compound  symmetry  system  method  remark  highest-frequency Γ mode without LO–TO splitting [cm⁻¹]  experiment
SnSi3  P-3m1  -  GGA-PBEsol  without LO-TO splitting  468  -
CuSrSb  F-43m  -  GGA-PBE  without LO-TO splitting  149  -
TiZrH2  Pmmm  -  PET-OMAD-S (machine-learned potential)  without LO-TO splitting  1363  -
ZrSnCa2O6  Fm-3m  -  rigid-ion Morse (force field)  without LO-TO splitting  990  -
HfNb3O8  Immm  -  MACE-MPA-0 (machine-learned potential)  without LO-TO splitting  567  -
Li4Cl3Br  Cmmm  -  revPBE  without LO-TO splitting  378  -
PtGeO2  P4mm  -  rev-vdW-DF2  without LO-TO splitting  599  -
hexagonal MgCsCl3  -  -  LDA  without LO-TO splitting  423  -
Y2ScInN4  P4mm  -  GGA-PBEsol  without LO-TO splitting  605  -
Co2GeSi  P2_1  -  r²SCAN  without LO-TO splitting  424  -
trigonal Te  P3121  -2.25% uniaxial strain along [11-20], other dimensions held  GGA-PBE  without LO-TO splitting  127  unstrained Te (P3221): highest zone-centre phonon = 142 cm⁻¹ (Raman)
ScCrH2  Pmmm  +2% uniaxial strain along [001]  GGA-PBEsol  without LO-TO splitting  1447  -
PtAu  P4/mmm  +1% biaxial strain in the (110) plane  EAM (force field)  without LO-TO splitting  138  -
TaTi  Cmmm  under biaxial strain of +3% in the (001) plane, other dimensions fixed  SevenNet-0 (machine-learned potential)  without LO-TO splitting  120  -
PbOSe  P2_13  -  SevenNet-l3i5 (machine-learned potential)  without LO-TO splitting  295  -
Ga2PAs  P3m1  +1.6% biaxial strain in the (0001) plane  GFN1-xTB (tight binding)  without LO-TO splitting  297  -
Ga2In2N3As  R3m  -  PET-OMat-S (machine-learned potential)  without LO-TO splitting  613  -
PbSe  Cmcm  under uniaxial strain of +2.4% in the [100] direction  GFN1-xTB (tight binding)  doubtful: it relaxed to a cell whose proportions differ from the given one's by over 8%; without LO-TO splitting  187  -
perovskite AlTi3C  -  -  PET-OMat-S (machine-learned potential)  without LO-TO splitting  699  -
B2 AgLi  -  -  PET-MAD-S 1.6 (machine-learned potential)  without LO-TO splitting  319  -
Zn4TeSe2S  P-42m  -  GGA-PBEsol  without LO-TO splitting  277  -
Bi2LaLi3  P-3m1  -  RPBE  without LO-TO splitting  333  -
BaLiAs  P-6m2  (0001)-plane biaxial strain: +1.2%  SevenNet-l3i5 (machine-learned potential)  without LO-TO splitting  300  -
MoS2  -  free-standing 2D crystal, +1.6% in-plane uniaxial strain perpendicular to the shortest lattice vector, other dimensions fixed  GGA-PBEsol  without LO-TO splitting  469  -